Calculated properties

| compound | space group | system | measured | theory | result |
|---|---|---|---|---|---|
| lonsdaleite Si | - | - | Si (Fd-3m): Poisson's ratio = 0.22 (298 K), longitudinal speed of sound = 9 km/s (293 K), transverse speed of sound = 5.5 km/s; Si (cubic, Fd-3m): Debye temperature = 645 K (single crystal) | DFT (PBEsol) | C44 47.19 GPa; νH 0.234; polycrystalline longitudinal sound velocity 8.670 km s⁻¹; speed of sound (shear waves, polycrystal) 5.109 km s⁻¹; θD^el 620.5 K |
| SrCO3 | R3m | uniaxially strained by -1% along [1-100] | - | r²SCAN+D3(BJ)-ATM | calculated bandgap 5.1 eV |
| ordered Sc0.4In0.6N | Imm2 | - | - | r²SCAN+rVV10 | ΔHf -0.8 eV atom⁻¹ |
| ZrSn2S2Se4 | P3m1 | - | - | PET-OMat-S+D3(BJ) (machine-learned potential) | ΔHf -0.8 eV atom⁻¹ |
| LiSrBi | P63/mmc | - | - | hybrid DFT (HSE06) | average volume per atom 29 Å^3/atom |
| Al3NPAs | P3m1 | - | - | hybrid DFT (HSE06) | calculated bandgap 0.2 eV |
| YZrC2 | P4/mmm | at the lattice parameters of YZrN2 | - | DFT (r2SCAN) | calculated bandgap 0.0 eV |
| CaMg5Se6 | C2/m | (100) in-plane biaxial strain of +0.5% | - | DFT (r2SCAN) | strain energy per atom 0.449 meV per atom; mean in-plane normal stress in the tension-positive convention 0.664 GPa |
| TiNbMoRu | F-43m | - | - | hybrid DFT (HSE06) | average volume per atom 15 Å^3/atom |
| GaAl2P2As | I-4m2 | uniaxially strained by +3% along [110] | - | hybrid DFT (HSE06) | calculated direct gap Eg,dir 2.350 eV |
| ScIrRhGa | F-43m | - | - | DFT (r2SCAN) | mass per unit volume 11.42 g cm⁻³; average nearest-neighbour interatomic distance 2.685 Å; unit-cell edge length a 6.201 Å; average distance from the Rh site to its 8 nearest neighbors 2.685 Å |
| Hf2Sn | I4/mmm | - | - | HISS | C13 79.49 GPa; C33 206.9 GPa; C44 100.8 GPa; νH 0.283 |
| Sc2O2ClI | P4mm | - | - | HSE12s | calculated bandgap 3.2 eV |
| WCu2Ni | I4/mmm | - | - | DFT (r2SCAN) | ΔHf 0.4 eV atom⁻¹ |
| CdIn2S4 | I-42m | +4.5% shear strain between [001] and [100] | - | DFT (r2SCAN) | strain energy per atom 3.490 meV per atom; shearing stress 0.961 GPa |
| TiNiSb | F-43m | - | volume = 16.92 Å³/atom (diffraction) | MS1 | average volume per atom 17 Å^3/atom |